Relaxed structures from a DFT study of interstitial Mn in GaSb (F-43m)

They can include metastable forms and reference structures, such as a clean host or a free molecule. Learned potentials proposed many of the starting structures, and made any amorphous part.

A periodic cell (Ga27MnSb27, charge +3, atomic moments summing to 2.6 μB), relaxed in r2SCAN+rVV10 with forces of up to 0.30 eV/Å left:
55
Lattice="9.157 0 -9.157 0 9.157 -9.157 9.157 9.157 0" pbc="T T T"
Sb 13.751 13.684 -16.806
Sb 16.785 16.786 -16.783
Sb 10.714 10.725 -16.734
Ga 9.159 6.115 -15.242
Ga 12.199 9.141 -15.239
Ga 15.25 12.187 -15.246
Sb 13.916 16.786 -13.956
Sb 16.807 13.686 -13.755
Sb 10.675 7.622 -13.723
Sb 7.662 10.731 -13.678
Sb 13.726 10.662 -13.725
Sb 10.702 13.754 -13.695
Ga 6.17 6.115 -12.251
Ga 12.2 6.111 -12.201
Ga 9.165 9.149 -12.198
Ga 15.235 9.136 -12.198
Ga 12.206 12.171 -12.188
Mn 12.208 15.737 -12.198
Ga 12.226 18.242 -12.17
Sb 10.678 4.58 -10.684
Sb 7.62 7.64 -10.682
Sb 13.722 7.616 -10.671
Sb 4.559 10.641 -10.676
Sb 10.669 10.668 -10.66
Sb 16.73 10.719 -10.719
Sb 13.714 13.76 -10.694
Sb 7.586 13.678 -10.638
Sb 10.442 16.774 -10.495
Ga 9.153 6.116 -9.173
Ga 12.2 9.141 -9.158
Ga 6.121 3.084 -9.118
Ga 2.995 6.116 -9.079
Ga 15.249 6.117 -9.147
Ga 6.101 9.161 -9.143
Ga 9.145 12.188 -9.133
Ga 9.049 0.178 -9.042
Sb 13.682 10.722 -7.661
Sb 7.623 4.625 -7.619
Sb 4.567 7.634 -7.624
Sb 10.664 7.63 -7.632
Sb 7.624 10.658 -7.607
Sb 10.651 13.691 -7.595
Ga 6.213 0.18 -6.197
Ga 12.237 6.103 -6.185
Ga 9.135 3.091 -6.106
Ga 6.073 6.112 -6.084
Ga 9.157 9.152 -6.083
Ga 3.035 3.041 -6.048
Sb 4.556 4.577 -4.564
Sb 7.609 7.628 -4.573
Sb 10.696 10.614 -4.54
Ga 0.029 3.043 -3.038
Ga 6.053 3.054 -3.037
Ga 9.049 6.088 -3.008
Ga 3.039 3.054 -0.024

A periodic cell (Ga27MnSb27, charge +3, atomic moments summing to 3.9 μB), relaxed in r2SCAN+rVV10 with forces of up to 0.10 eV/Å left:
55
Lattice="9.157 0 -9.157 0 9.157 -9.157 9.157 9.157 0" pbc="T T T"
Sb 10.672 10.67 -16.801
Sb 13.74 13.727 -16.811
Sb 16.79 16.793 -16.791
Sb 10.685 7.62 -13.734
Sb 13.734 10.644 -13.737
Sb 7.628 10.696 -13.729
Mn 13.73 13.614 -13.739
Sb 10.662 13.731 -13.734
Sb 16.808 13.731 -13.737
Sb 13.735 16.842 -13.736
Ga 9.163 3.038 -12.185
Ga 6.135 6.179 -12.178
Ga 9.144 9.156 -12.248
Ga 12.13 12.153 -12.131
Sb 10.691 4.579 -10.693
Sb 13.735 7.617 -10.689
Sb 4.585 10.695 -10.687
Sb 16.798 10.671 -10.673
Sb 7.632 13.727 -10.683
Sb 13.732 13.728 -10.663
Sb 10.681 16.793 -10.682
Sb 7.662 7.647 -10.649
Sb 10.642 10.616 -10.643
Ga 12.185 3.038 -9.164
Ga 9.157 6.069 -9.157
Ga 6.062 9.154 -9.167
Ga 9.158 12.232 -9.156
Ga 9.157 18.307 -9.158
Ga 6.13 3.037 -9.15
Ga 3.026 6.132 -9.149
Ga 12.251 9.153 -9.146
Sb 10.651 7.643 -7.666
Sb 7.669 10.616 -7.673
Sb 7.623 4.578 -7.622
Sb 4.58 7.616 -7.625
Sb 13.729 10.693 -7.628
Sb 10.683 13.728 -7.631
Ga 6.186 12.155 -6.18
Ga 6.132 0.035 -6.13
Ga 9.153 3.038 -6.129
Ga 3.058 3.074 -6.101
Ga 0.009 6.133 -6.132
Ga 6.103 6.112 -6.096
Ga 12.181 6.179 -6.137
Ga 3.022 9.151 -6.135
Ga 9.172 9.156 -6.068
Sb 4.579 4.579 -4.578
Sb 7.63 7.621 -4.581
Sb 10.686 10.696 -4.586
Ga 6.102 3.075 -3.055
Ga 3.058 6.112 -3.058
Ga 3.026 0.036 -3.027
Ga 9.149 6.134 -3.024
Ga 6.135 9.153 -3.024
Ga 6.134 6.133 -0.009

A periodic cell (Ga27MnSb27, charge +1, atomic moments summing to 3.8 μB), relaxed in r2SCAN+rVV10 with forces of up to 0.13 eV/Å left:
55
Lattice="9.157 0 -9.157 0 9.157 -9.157 9.157 9.157 0" pbc="T T T"
Ga 12.192 12.197 -18.304
Sb 10.673 10.671 -16.797
Sb 13.743 13.721 -16.772
Sb 16.788 16.794 -16.787
Ga 9.166 12.198 -15.279
Sb 10.689 7.628 -13.735
Sb 7.64 10.707 -13.728
Sb 13.733 10.69 -13.738
Sb 10.699 13.722 -13.73
Mn 13.746 13.728 -13.732
Sb 16.85 13.729 -13.747
Sb 13.73 16.907 -13.739
Ga 15.219 15.266 -12.257
Ga 9.132 9.128 -12.236
Ga 9.163 15.268 -12.2
Ga 12.161 12.151 -12.118
Sb 10.688 4.58 -10.683
Sb 7.605 7.602 -10.706
Sb 13.736 7.623 -10.686
Sb 10.64 10.622 -10.655
Sb 4.584 10.706 -10.675
Sb 16.792 10.676 -10.68
Sb 7.633 13.735 -10.682
Sb 10.683 16.794 -10.683
Sb 13.719 13.726 -10.631
Ga 9.14 6.081 -9.174
Ga 6.077 9.129 -9.181
Ga 9.157 12.217 -9.158
Ga 6.116 15.268 -9.15
Ga 9.152 18.3 -9.16
Ga 6.125 3.03 -9.148
Ga 3.029 6.119 -9.144
Ga 12.237 9.143 -9.147
Sb 10.657 7.634 -7.66
Sb 7.657 10.624 -7.675
Sb 7.63 4.58 -7.627
Sb 4.578 7.627 -7.626
Sb 13.728 10.697 -7.634
Sb 10.682 13.731 -7.633
Ga 6.136 0.047 -6.133
Ga 3.055 3.062 -6.102
Ga 0.017 6.12 -6.128
Ga 6.105 6.101 -6.103
Ga 12.21 6.195 -6.103
Ga 9.168 9.143 -6.082
Ga 3.039 9.155 -6.119
Ga 6.204 12.156 -6.146
Sb 4.578 4.583 -4.58
Sb 7.63 7.625 -4.581
Sb 10.68 10.697 -4.588
Ga 6.103 3.065 -3.053
Ga 3.054 6.099 -3.053
Ga 3.02 0.046 -3.022
Ga 0.012 3.027 -3.03
Ga 6.116 9.152 -3.043

A periodic cell (Ga27MnSb27, charge -1, atomic moments summing to 3.8 μB), relaxed in r2SCAN+rVV10:
55
Lattice="9.157 0 -9.157 0 9.157 -9.157 9.157 9.157 0" pbc="T T T"
Ga 12.232 12.231 -18.306
Sb 10.693 10.728 -16.775
Sb 13.813 13.73 -16.81
Sb 16.805 16.82 -16.78
Ga 12.236 9.223 -15.229
Ga 12.258 15.219 -15.189
Mn 13.697 13.639 -13.791
Sb 16.835 13.724 -13.795
Sb 10.696 7.659 -13.742
Sb 7.634 10.686 -13.721
Sb 13.763 10.824 -13.74
Sb 10.609 13.749 -13.683
Sb 13.725 16.903 -13.74
Ga 15.123 15.149 -12.323
Ga 12.214 6.121 -12.205
Ga 9.105 9.091 -12.207
Ga 15.254 9.217 -12.216
Ga 6.109 12.217 -12.199
Ga 12.099 12.182 -12.109
Sb 7.544 7.51 -10.78
Sb 10.689 4.584 -10.683
Sb 13.752 7.656 -10.685
Sb 4.591 10.69 -10.667
Sb 16.795 10.724 -10.677
Sb 7.638 13.741 -10.666
Sb 10.681 16.822 -10.661
Sb 10.624 10.591 -10.639
Sb 13.676 13.737 -10.605
Ga 9.137 6.108 -9.176
Ga 6.109 9.082 -9.217
Ga 9.177 12.191 -9.173
Ga 6.14 15.288 -9.154
Ga 9.163 0.046 -9.143
Ga 3.022 6.127 -9.117
Ga 12.206 9.11 -9.124
Ga 15.244 12.209 -9.142
Sb 7.731 10.561 -7.731
Sb 7.624 4.583 -7.627
Sb 10.725 7.549 -7.601
Sb 4.573 7.664 -7.615
Sb 13.726 10.679 -7.635
Sb 10.675 13.733 -7.633
Ga 6.262 12.122 -6.248
Ga 6.116 0.041 -6.114
Ga 3.052 3.052 -6.105
Ga 9.142 3.058 -6.09
Ga 0.022 6.116 -6.122
Ga 6.105 6.12 -6.102
Ga 9.208 9.094 -6.105
Sb 4.579 4.585 -4.578
Sb 7.625 7.657 -4.565
Sb 10.679 10.682 -4.587
Ga 0.011 3.061 -3.071
Ga 3.038 0.044 -3.031
Ga 9.139 6.138 -3.007

A periodic cell (Ga27MnSb27, charge -3, atomic moments summing to 2.6 μB), relaxed in r2SCAN+rVV10 with forces of up to 0.20 eV/Å left:
55
Lattice="9.157 0 -9.157 0 9.157 -9.157 9.157 9.157 0" pbc="T T T"
Sb 13.72 13.58 -16.938
Sb 10.597 10.734 -16.715
Sb 16.649 16.728 -16.737
Ga 12.318 15.164 -15.4
Ga 9.264 12.367 -15.125
Sb 13.86 16.691 -13.868
Sb 10.681 7.614 -13.754
Sb 13.729 10.596 -13.834
Sb 16.842 13.596 -13.841
Sb 7.691 10.762 -13.712
Sb 10.829 13.961 -13.641
Ga 12.263 12.183 -12.33
Ga 15.398 15.164 -12.335
Ga 9.182 9.167 -12.214
Ga 6.13 12.186 -12.138
Ga 9.416 15.638 -11.685
Mn 11.943 15.656 -11.74
Sb 4.507 10.544 -10.854
Sb 13.779 13.769 -10.829
Sb 10.687 4.542 -10.708
Sb 7.655 7.592 -10.738
Sb 13.73 7.632 -10.698
Sb 10.714 10.747 -10.713
Sb 16.67 10.744 -10.687
Sb 7.67 13.802 -10.715
Sb 1.999 8.469 -9.925
Ga 5.969 8.998 -9.263
Ga 2.994 12.03 -9.263
Ga 11.925 15.159 -9.254
Ga 9.175 6.085 -9.178
Ga 12.2 9.175 -9.184
Ga 9.059 12.15 -9.187
Ga 6.084 3.165 -9.138
Ga 18.031 9.228 -9.031
Sb 4.504 7.436 -7.693
Sb 7.564 10.508 -7.743
Sb 7.671 4.623 -7.574
Sb 10.727 7.609 -7.644
Sb 13.732 10.731 -7.644
Sb 10.589 13.653 -7.614
Ga 3.032 9.072 -6.213
Ga 6.105 12.098 -6.214
Ga 6.14 0.095 -6.095
Ga 3.055 3.073 -6.091
Ga 6.155 6.179 -6.054
Ga 9.118 9.078 -6.131
Ga 9.14 15.239 -6.117
Sb 10.685 10.634 -4.658
Sb 4.636 4.568 -4.566
Sb 7.762 7.567 -4.447
Ga 12.087 8.944 -3.245
Ga 3.059 6.073 -3.076
Ga 6.106 9.123 -3.112
Ga 9.177 12.123 -3.066
Ga 6.06 6.026 -0.043

A periodic cell (Ga27MnSb27, charge -3, atomic moments summing to 3.4 μB), relaxed in r2SCAN+rVV10 with forces of up to 0.25 eV/Å left:
55
Lattice="9.157 0 -9.157 0 9.157 -9.157 9.157 9.157 0" pbc="T T T"
Sb 13.856 13.688 -16.888
Sb 16.879 16.764 -16.852
Sb 10.744 10.652 -16.845
Ga 9.152 12.12 -15.343
Ga 12.313 15.154 -15.323
Ga 15.33 18.246 -15.334
Ga 14.259 13.085 -14.31
Sb 16.906 13.523 -14.005
Sb 10.691 7.608 -13.763
Sb 7.65 10.636 -13.763
Sb 10.545 13.708 -13.763
Sb 13.714 10.565 -13.691
Sb 13.751 16.884 -13.743
Mn 12.892 14.53 -12.913
Ga 15.322 15.013 -12.452
Ga 9.147 9.097 -12.199
Ga 12.207 12.135 -12.208
Ga 6.151 12.186 -12.222
Sb 7.548 7.522 -10.81
Sb 10.816 16.731 -10.767
Sb 10.698 4.568 -10.713
Sb 13.77 7.617 -10.695
Sb 10.642 10.65 -10.653
Sb 4.648 10.672 -10.66
Sb 16.857 10.65 -10.731
Sb 7.7 13.718 -10.703
Sb 13.764 13.718 -10.569
Ga 9.252 18.244 -9.253
Ga 9.164 6.139 -9.216
Ga 12.2 9.118 -9.164
Ga 15.315 12.119 -9.178
Ga 3.101 12.218 -9.193
Ga 6.171 15.238 -9.227
Ga 3.128 6.11 -9.113
Ga 6.277 9.169 -9.143
Ga 9.119 12.116 -9.093
Sb 7.666 4.564 -7.681
Sb 10.745 13.71 -7.683
Sb 10.719 7.582 -7.614
Sb 4.654 7.659 -7.643
Sb 13.766 10.635 -7.643
Sb 7.499 10.84 -7.484
Ga 9.146 9.2 -6.237
Ga 9.239 15.216 -6.166
Ga 6.145 6.082 -6.127
Ga 3.077 9.12 -6.122
Ga 12.244 12.179 -6.126
Sb 4.618 4.555 -4.596
Sb 7.683 7.644 -4.628
Sb 10.711 10.65 -4.611
Ga 3.123 0.066 -3.071
Ga 3.08 6.09 -3.08
Ga 9.148 6.113 -3.077
Ga 6.146 9.106 -3.077
Ga 9.197 12.199 -3.112

A periodic cell (Ga27MnSb27, charge +5), relaxed in r2SCAN+rVV10:
55
Lattice="9.157 0 -9.157 0 9.157 -9.157 9.157 9.157 0" pbc="T T T"
Sb 10.741 10.694 -16.758
Sb 13.756 13.688 -16.802
Sb 16.784 16.738 -16.792
Ga 9.174 6.127 -15.242
Ga 12.192 9.131 -15.236
Sb 13.757 10.655 -13.76
Sb 16.792 13.691 -13.76
Sb 13.759 16.739 -13.773
Sb 10.693 7.604 -13.721
Sb 7.659 10.695 -13.677
Sb 10.732 13.735 -13.693
Ga 6.21 6.146 -12.222
Ga 9.178 9.131 -12.223
Ga 15.241 9.128 -12.198
Ga 12.22 12.1 -12.2
Mn 12.207 15.272 -12.209
Sb 10.689 4.568 -10.694
Sb 13.722 7.605 -10.7
Sb 4.593 10.655 -10.669
Sb 10.658 10.657 -10.663
Sb 16.761 10.686 -10.746
Sb 7.622 13.691 -10.663
Sb 13.697 13.722 -10.725
Sb 10.649 16.742 -10.656
Sb 7.64 7.653 -10.648
Ga 9.176 6.089 -9.185
Ga 15.244 6.122 -9.178
Ga 12.223 9.13 -9.184
Ga 9.152 12.197 -9.154
Ga 6.177 3.037 -9.08
Ga 6.12 9.179 -9.139
Ga 9.063 0.154 -9.048
Ga 3.046 6.145 -9.046
Sb 10.641 7.652 -7.652
Sb 13.673 10.685 -7.657
Sb 7.636 4.63 -7.624
Sb 4.615 7.655 -7.613
Sb 7.632 10.689 -7.629
Sb 10.658 13.692 -7.625
Ga 6.212 0.153 -6.198
Ga 9.111 3.051 -6.154
Ga 12.232 6.154 -6.227
Ga 3.061 3.062 -6.074
Ga 6.083 6.093 -6.08
Ga 9.144 9.176 -6.12
Ga 6.107 12.197 -6.109
Sb 4.572 4.569 -4.572
Sb 7.623 7.648 -4.614
Sb 10.67 10.652 -4.594
Ga 6.076 3.06 -3.061
Ga 3.052 6.088 -3.054
Ga 3.058 0.025 -3.049
Ga 0.029 3.06 -3.044
Ga 9.056 6.15 -3.026
Ga 3.042 3.057 -0.033

A periodic cell (Ga27MnSb27, charge +5, atomic moments summing to 4 μB), relaxed in r2SCAN+rVV10:
55
Lattice="9.157 0 -9.157 0 9.157 -9.157 9.157 9.157 0" pbc="T T T"
Sb 10.672 10.652 -16.801
Sb 13.733 13.719 -16.821
Sb 16.79 16.784 -16.792
Ga 12.187 9.16 -15.282
Sb 10.687 7.61 -13.734
Sb 7.628 10.68 -13.733
Sb 13.735 10.65 -13.737
Sb 10.659 13.724 -13.74
Mn 13.721 13.673 -13.741
Sb 16.811 13.725 -13.734
Sb 13.737 16.819 -13.735
Ga 9.16 3.039 -12.189
Ga 12.214 6.118 -12.211
Ga 6.148 6.182 -12.165
Ga 9.15 9.166 -12.241
Ga 12.138 12.166 -12.131
Sb 10.689 4.562 -10.695
Sb 13.734 7.61 -10.691
Sb 4.581 10.68 -10.687
Sb 16.794 10.658 -10.675
Sb 7.629 13.72 -10.689
Sb 13.736 13.723 -10.655
Sb 10.68 16.784 -10.68
Sb 7.67 7.646 -10.64
Sb 10.645 10.622 -10.646
Ga 12.184 3.037 -9.164
Ga 9.16 6.07 -9.158
Ga 6.069 9.167 -9.16
Ga 9.161 12.247 -9.154
Ga 6.129 3.041 -9.149
Ga 3.028 6.138 -9.148
Ga 12.248 9.167 -9.15
Sb 10.642 7.647 -7.676
Sb 7.666 10.625 -7.671
Sb 7.625 4.564 -7.623
Sb 4.58 7.61 -7.623
Sb 13.732 10.681 -7.628
Sb 10.687 13.722 -7.625
Ga 12.17 6.186 -6.152
Ga 6.181 12.168 -6.176
Ga 6.128 0.034 -6.127
Ga 9.156 3.037 -6.127
Ga 3.057 3.076 -6.101
Ga 0.007 6.139 -6.13
Ga 6.107 6.119 -6.098
Ga 9.168 9.169 -6.073
Sb 4.58 4.568 -4.579
Sb 7.628 7.614 -4.581
Sb 10.685 10.682 -4.582
Ga 6.104 3.075 -3.054
Ga 3.03 0.034 -3.031
Ga 9.153 6.139 -3.026
Ga 6.129 9.159 -3.029
Ga 6.132 6.136 -0.008
Ga 9.153 9.156 -0.004

A periodic cell (Ga27MnSb27, charge -2, atomic moments summing to 2 μB), relaxed in r2SCAN+rVV10 with forces of up to 0.21 eV/Å left:
55
Lattice="9.157 0 -9.157 0 9.157 -9.157 9.157 9.157 0" pbc="T T T"
Sb 13.784 13.569 -16.975
Sb 10.613 10.765 -16.709
Sb 16.64 16.737 -16.67
Ga 12.361 15.15 -15.453
Ga 9.229 12.383 -15.126
Sb 13.751 10.601 -13.831
Sb 16.87 13.595 -13.834
Sb 13.815 16.659 -13.835
Sb 10.681 7.62 -13.747
Sb 7.678 10.754 -13.709
Sb 10.894 13.919 -13.695
Ga 12.279 12.161 -12.315
Ga 15.413 15.166 -12.346
Ga 12.185 18.039 -12.252
Ga 9.185 9.174 -12.204
Ga 6.139 12.23 -12.148
Ga 9.332 15.556 -11.892
Mn 11.818 15.542 -11.819
Sb 4.545 10.562 -10.832
Sb 13.77 13.802 -10.85
Sb 10.683 4.55 -10.709
Sb 7.651 7.593 -10.742
Sb 13.735 7.63 -10.686
Sb 10.736 10.723 -10.708
Sb 16.656 10.784 -10.688
Sb 7.717 13.8 -10.705
Sb 10.647 17.321 -10.216
Ga 3.014 12.05 -9.272
Ga 9.172 6.095 -9.17
Ga 6.035 9.057 -9.243
Ga 12.22 9.173 -9.155
Ga 9.136 12.173 -9.171
Ga 6.118 15.215 -9.208
Ga 11.98 15.195 -9.244
Ga 6.047 3.186 -9.135
Ga 8.781 0.204 -8.885
Sb 4.501 7.519 -7.728
Sb 7.63 10.546 -7.717
Sb 7.646 4.627 -7.589
Sb 10.732 7.598 -7.644
Sb 13.737 10.727 -7.626
Sb 10.65 13.677 -7.604
Ga 3.024 9.097 -6.2
Ga 6.137 12.105 -6.204
Ga 3.039 3.038 -6.058
Ga 6.124 6.187 -6.081
Ga 9.194 9.119 -6.104
Ga 9.169 15.232 -6.117
Ga 6.093 0.071 -6.033
Sb 4.62 4.577 -4.582
Sb 7.728 7.612 -4.497
Sb 10.755 10.579 -4.545
Ga 3.068 6.083 -3.07
Ga 6.11 9.137 -3.082
Ga 9.199 12.121 -3.061

A periodic cell (Ga27MnSb27, charge -2, atomic moments summing to 3.1 μB), relaxed in r2SCAN+rVV10 with forces of up to 0.17 eV/Å left:
55
Lattice="9.157 0 -9.157 0 9.157 -9.157 9.157 9.157 0" pbc="T T T"
Sb 13.731 13.552 -16.97
Sb 10.588 10.735 -16.694
Sb 16.586 16.736 -16.7
Ga 12.302 15.121 -15.462
Ga 9.227 12.363 -15.118
Sb 16.899 13.568 -13.88
Sb 10.674 7.604 -13.762
Sb 13.748 10.56 -13.844
Sb 13.813 16.587 -13.841
Sb 7.657 10.736 -13.712
Sb 10.841 13.92 -13.66
Ga 15.484 15.131 -12.371
Ga 12.302 12.159 -12.338
Ga 9.185 9.166 -12.222
Ga 6.147 12.217 -12.146
Mn 12.003 15.724 -11.77
Ga 9.515 15.578 -11.634
Sb 13.793 13.799 -10.874
Sb 4.555 10.579 -10.83
Sb 10.687 4.534 -10.712
Sb 7.653 7.589 -10.75
Sb 13.723 7.638 -10.705
Sb 10.71 10.743 -10.732
Sb 16.651 10.773 -10.68
Sb 7.684 13.803 -10.699
Sb 1.934 8.508 -9.91
Ga 2.985 12.009 -9.259
Ga 11.866 15.176 -9.347
Ga 9.176 6.085 -9.178
Ga 5.981 9.002 -9.239
Ga 12.195 9.184 -9.188
Ga 9.063 12.143 -9.177
Ga 6.044 3.202 -9.13
Ga 17.966 9.259 -8.984
Sb 4.488 7.419 -7.713
Sb 10.72 7.612 -7.658
Sb 7.582 10.498 -7.724
Sb 7.656 4.637 -7.576
Sb 13.698 10.74 -7.643
Sb 10.596 13.676 -7.649
Ga 3.033 9.059 -6.222
Ga 6.112 12.092 -6.213
Ga 9.145 15.26 -6.157
Ga 3.041 3.104 -6.093
Ga 9.136 9.08 -6.098
Ga 6.031 0.077 -6.034
Ga 6.163 6.213 -6.041
Sb 4.633 4.582 -4.572
Sb 10.702 10.64 -4.639
Sb 7.805 7.544 -4.406
Ga 12.111 9.01 -3.174
Ga 3.06 6.074 -3.075
Ga 6.141 9.118 -3.099
Ga 9.186 12.117 -3.057
Ga 6.06 6.034 -0.05

A periodic cell (Ga27MnSb27, atomic moments summing to 3.2 μB), relaxed in r2SCAN+rVV10:
55
Lattice="9.157 0 -9.157 0 9.157 -9.157 9.157 9.157 0" pbc="T T T"
Sb 10.685 10.699 -16.788
Sb 13.786 13.74 -16.838
Sb 16.796 16.811 -16.79
Ga 12.221 9.191 -15.251
Ga 12.277 15.241 -15.196
Sb 16.841 13.739 -13.768
Sb 10.695 7.635 -13.747
Sb 7.637 10.694 -13.728
Sb 13.738 10.774 -13.733
Sb 10.629 13.741 -13.696
Mn 13.726 13.695 -13.747
Sb 13.738 16.916 -13.733
Ga 15.183 15.224 -12.285
Ga 9.123 9.105 -12.231
Ga 15.256 9.188 -12.217
Ga 9.145 15.277 -12.173
Ga 12.102 12.187 -12.108
Sb 10.687 4.582 -10.686
Sb 7.583 7.563 -10.73
Sb 13.748 7.634 -10.694
Sb 4.584 10.693 -10.676
Sb 16.789 10.696 -10.683
Sb 7.644 13.727 -10.673
Sb 10.679 16.812 -10.677
Sb 10.644 10.592 -10.649
Sb 13.693 13.738 -10.632
Ga 9.159 0.018 -9.154
Ga 6.107 3.049 -9.154
Ga 9.153 6.103 -9.161
Ga 6.083 9.107 -9.19
Ga 9.162 12.185 -9.155
Ga 6.147 15.278 -9.172
Ga 12.231 9.108 -9.126
Ga 12.173 15.274 -9.141
Sb 7.668 10.593 -7.671
Sb 7.627 4.582 -7.628
Sb 4.566 7.635 -7.621
Sb 10.719 7.566 -7.597
Sb 13.728 10.694 -7.64
Sb 10.675 13.729 -7.637
Ga 6.216 12.186 -6.204
Ga 6.128 0.046 -6.129
Ga 9.152 3.049 -6.107
Ga 3.052 3.059 -6.107
Ga 6.103 6.107 -6.103
Ga 9.19 9.107 -6.084
Ga 9.172 15.273 -6.136
Sb 4.579 4.58 -4.579
Sb 7.622 7.634 -4.569
Sb 10.675 10.695 -4.588
Ga 3.056 6.107 -3.053
Ga 3.027 0.046 -3.031
Ga 0.006 3.047 -3.049
Ga 6.109 3.059 -3.047
Ga 3.053 3.052 -0.001

A periodic cell (Ga27MnSb27, atomic moments summing to 4.3 μB), relaxed in r2SCAN+rVV10:
55
Lattice="9.157 0 -9.157 0 9.157 -9.157 9.157 9.157 0" pbc="T T T"
Ga 12.214 12.217 -18.299
Ga 15.266 15.274 -18.303
Sb 10.684 10.688 -16.787
Sb 13.755 13.725 -16.751
Sb 16.796 16.797 -16.786
Ga 12.217 9.18 -15.251
Ga 9.172 12.217 -15.257
Mn 13.715 13.687 -13.753
Sb 16.859 13.718 -13.767
Sb 10.69 7.645 -13.731
Sb 7.644 10.7 -13.724
Sb 13.735 10.754 -13.734
Sb 10.722 13.724 -13.716
Sb 13.723 16.891 -13.745
Ga 15.187 15.197 -12.29
Ga 12.211 6.113 -12.206
Ga 9.111 9.107 -12.213
Ga 15.259 9.175 -12.217
Ga 9.17 15.273 -12.206
Ga 12.132 12.112 -12.081
Sb 10.69 4.584 -10.681
Sb 7.564 7.555 -10.747
Sb 13.734 7.643 -10.681
Sb 4.591 10.7 -10.669
Sb 16.79 10.69 -10.684
Sb 7.631 13.751 -10.683
Sb 10.684 16.798 -10.675
Sb 10.588 10.602 -10.614
Sb 13.701 13.717 -10.621
Ga 9.157 0.007 -9.157
Ga 9.13 6.094 -9.186
Ga 6.104 9.113 -9.197
Ga 9.153 12.225 -9.161
Ga 6.113 3.04 -9.142
Ga 3.039 6.118 -9.133
Ga 12.217 9.149 -9.141
Sb 10.654 7.639 -7.663
Sb 7.704 10.607 -7.717
Sb 7.634 4.584 -7.626
Sb 4.582 7.649 -7.623
Sb 13.73 10.686 -7.628
Sb 10.683 13.734 -7.633
Ga 6.232 12.118 -6.176
Ga 6.132 0.037 -6.122
Ga 3.057 3.059 -6.101
Ga 0.026 6.116 -6.121
Ga 6.108 6.113 -6.106
Ga 12.192 6.19 -6.123
Ga 9.177 9.145 -6.1
Sb 4.581 4.59 -4.577
Sb 7.636 7.64 -4.582
Sb 10.688 10.685 -4.586
Ga 3.034 0.038 -3.025
Ga 0.02 3.037 -3.047
Ga 6.107 3.063 -3.049

A periodic cell (Ga27MnSb27, charge +2, atomic moments summing to 4.5 μB), relaxed in r2SCAN+rVV10:
55
Lattice="9.157 0 -9.157 0 9.157 -9.157 9.157 9.157 0" pbc="T T T"
Sb 10.719 10.692 -16.768
Sb 13.736 13.738 -16.783
Sb 16.774 16.763 -16.777
Ga 15.25 12.217 -15.251
Ga 9.16 6.113 -15.24
Ga 12.198 9.139 -15.229
Sb 10.624 13.69 -13.775
Sb 13.78 16.855 -13.783
Sb 10.678 7.624 -13.716
Sb 7.63 10.695 -13.678
Sb 13.733 10.685 -13.734
Sb 16.78 13.737 -13.738
Ga 9.155 3.072 -12.201
Ga 6.138 6.118 -12.197
Ga 12.198 6.094 -12.199
Ga 9.167 9.142 -12.197
Ga 15.232 9.139 -12.198
Ga 12.199 12.17 -12.194
Mn 12.209 15.306 -12.186
Sb 10.675 4.583 -10.679
Sb 13.716 7.624 -10.682
Sb 7.626 7.655 -10.657
Sb 4.584 10.699 -10.656
Sb 10.662 10.684 -10.66
Sb 16.769 10.688 -10.716
Sb 7.62 13.737 -10.665
Sb 13.778 13.683 -10.616
Sb 10.613 16.855 -10.615
Ga 12.201 3.074 -9.159
Ga 9.165 6.111 -9.165
Ga 15.241 6.112 -9.163
Ga 12.202 9.142 -9.167
Ga 9.064 0.104 -9.056
Ga 6.183 2.982 -9.058
Ga 3.042 6.119 -9.096
Ga 6.108 9.176 -9.135
Ga 9.146 12.215 -9.146
Sb 7.621 4.638 -7.616
Sb 4.585 7.658 -7.614
Sb 10.656 7.656 -7.63
Sb 7.62 10.71 -7.62
Sb 13.682 10.691 -7.628
Sb 10.66 13.735 -7.619
Ga 6.181 0.107 -6.175
Ga 9.069 2.987 -6.174
Ga 3.038 3.074 -6.083
Ga 6.075 6.114 -6.073
Ga 12.199 6.121 -6.142
Ga 9.137 9.176 -6.109
Sb 4.564 4.583 -4.566
Sb 7.616 7.657 -4.586
Sb 10.654 10.7 -4.587
Ga 3.039 0.067 -3.041
Ga 6.083 3.075 -3.037
Ga 9.102 6.122 -3.042

A periodic cell (Ga27MnSb27, charge +4, atomic moments summing to 2 μB), relaxed in r2SCAN+rVV10 with forces of up to 0.36 eV/Å left:
55
Lattice="9.157 0 -9.157 0 9.157 -9.157 9.157 9.157 0" pbc="T T T"
Sb 13.755 13.683 -16.806
Sb 16.786 16.789 -16.786
Sb 10.716 10.743 -16.726
Ga 9.147 6.112 -15.25
Ga 12.188 9.149 -15.231
Sb 13.934 16.748 -13.967
Sb 16.795 13.691 -13.758
Sb 10.667 7.613 -13.731
Sb 7.667 10.746 -13.668
Sb 13.736 10.654 -13.737
Sb 10.707 13.76 -13.697
Ga 6.17 6.103 -12.237
Ga 12.188 6.118 -12.194
Ga 15.235 9.14 -12.193
Ga 9.156 9.153 -12.193
Ga 12.204 12.153 -12.199
Mn 12.246 15.709 -12.17
Ga 12.211 18.264 -12.182
Sb 10.674 4.576 -10.682
Sb 7.617 7.635 -10.681
Sb 13.731 7.602 -10.681
Sb 4.552 10.64 -10.674
Sb 10.671 10.664 -10.671
Sb 16.728 10.732 -10.725
Sb 13.701 13.745 -10.689
Sb 7.589 13.679 -10.645
Sb 10.448 16.728 -10.479
Ga 9.155 6.128 -9.169
Ga 12.207 9.145 -9.164
Ga 9.063 0.213 -9.052
Ga 6.127 3.086 -9.116
Ga 2.997 6.1 -9.055
Ga 15.251 6.111 -9.145
Ga 6.094 9.168 -9.139
Ga 9.142 12.18 -9.139
Sb 13.68 10.731 -7.671
Sb 7.623 4.637 -7.619
Sb 4.566 7.634 -7.625
Sb 10.677 7.628 -7.639
Sb 7.63 10.649 -7.614
Sb 10.639 13.682 -7.591
Ga 6.21 0.214 -6.19
Ga 12.233 6.093 -6.193
Ga 3.036 3.042 -6.057
Ga 9.13 3.106 -6.097
Ga 6.065 6.128 -6.068
Ga 9.163 9.154 -6.084
Ga 6.095 12.179 -6.095
Sb 4.554 4.576 -4.566
Sb 7.622 7.628 -4.575
Sb 10.691 10.631 -4.549
Ga 0.024 3.049 -3.045
Ga 6.043 3.055 -3.027
Ga 9.047 6.08 -3.012
Ga 3.041 3.057 -0.021
